{"compound": "La5Sb3", "space_group": "P63/mcm", "system": "Pb substituting for Sb, 1 in 12", "method": "r²SCAN+SOC", "density of states within about 0.4 eV of the Fermi level [states/eV per atom]": 0.952}
{"compound": "GeSiCSn", "space_group": "P63mc", "system": "neutral Sn_Si, 32-atom supercell", "method": "r2SCAN meta-GGA", "density of states within about 0.4 eV of the Fermi level [states/eV per atom]": 0.068}
{"compound": "TiMoC", "space_group": "P3m1", "system": "neutral Mo interstitial, 27-atom cell", "method": "DFT (PBEsol)", "density of states within about 0.4 eV of the Fermi level [states/eV per atom]": 0.468}
{"compound": "WHfS2Te2", "space_group": "P-6m2", "system": "Bi_Te, 1 of 8 replaced", "method": "PBE+D3(BJ)", "density of states within about 0.4 eV of the Fermi level [states/eV per atom]": 0.475}
{"compound": "Cu3Al4", "space_group": "C2/m", "system": "neutral Al_Cu (next to 7 Al and 5 Cu), 35-atom supercell", "method": "DFT (PBE)", "density of states within about 0.4 eV of the Fermi level [states/eV per atom]": 0.342}
{"compound": "MgSc4CdAl2", "space_group": "R-3m", "system": "Ag substituting for Mg, 1 in 4", "method": "r2SCAN meta-GGA", "density of states within about 0.4 eV of the Fermi level [states/eV per atom]": 0.663}
{"compound": "W4MoN5", "space_group": "Amm2", "method": "DFT-LDA", "density of states within about 0.4 eV of the Fermi level [states/eV per atom]": 0.536}
{"compound": "Nb2Mo2SSe7", "space_group": "P3m1", "system": "Te_Se (site 5 of 7), 1 of 21 replaced", "method": "PBE+D3(BJ)", "density of states within about 0.4 eV of the Fermi level [states/eV per atom]": 0.395}
{"compound": "SrPd2As2", "space_group": "I4/mmm", "system": "Ge substituting for As, 1 in 10", "method": "r2SCAN meta-GGA", "density of states within about 0.4 eV of the Fermi level [states/eV per atom]": 0.429}
{"compound": "CSi3", "space_group": "P-4m2", "system": "neutral Si_C, 32-atom supercell", "method": "r2SCAN meta-GGA", "density of states within about 0.4 eV of the Fermi level [states/eV per atom]": 0.087}
{"compound": "face-centered cubic Li", "method": "DFT (PBE)", "density of states within about 0.4 eV of the Fermi level [states/eV per atom]": 0.509, "shear modulus (Hill average) [GPa]": 5.73, "Young's modulus (Hill average) [GPa]": 15.13, "elastic constant C11 [GPa]": 16.56, "elastic constant C12 [GPa]": 12.67, "elastic constant C44 [GPa]": 11.36, "observed": "Li (Im-3m): shear modulus = 4 GPa (298 K, Hill average of elastic constants measured by nanoindentation); Li (β (bcc, A2), Im-3m): Young's modulus = 11.4 GPa"}
{"compound": "Zr2CS MAX phase", "system": "neutral H_i, 32-atom supercell", "method": "DFT (PBEsol)", "density of states within about 0.4 eV of the Fermi level [states/eV per atom]": 0.248}
{"compound": "Ti2SiGe", "space_group": "Pmmm", "system": "Ga substituting for Ge, 1 in 8", "method": "DFT (PBEsol)", "density of states within about 0.4 eV of the Fermi level [states/eV per atom]": 0.627}
{"compound": "CdSnAs2", "space_group": "R-3m", "method": "DFT (PBEsol)", "density of states within about 0.4 eV of the Fermi level [states/eV per atom]": 0.502}
{"compound": "Ti4CN3", "space_group": "Cmmm", "method": "DFT-LDA", "density of states within about 0.4 eV of the Fermi level [states/eV per atom]": 0.360}
{"compound": "MoSiC2", "space_group": "P3m1", "method": "DFT (PBE)", "density of states within about 0.4 eV of the Fermi level [states/eV per atom]": 0.409}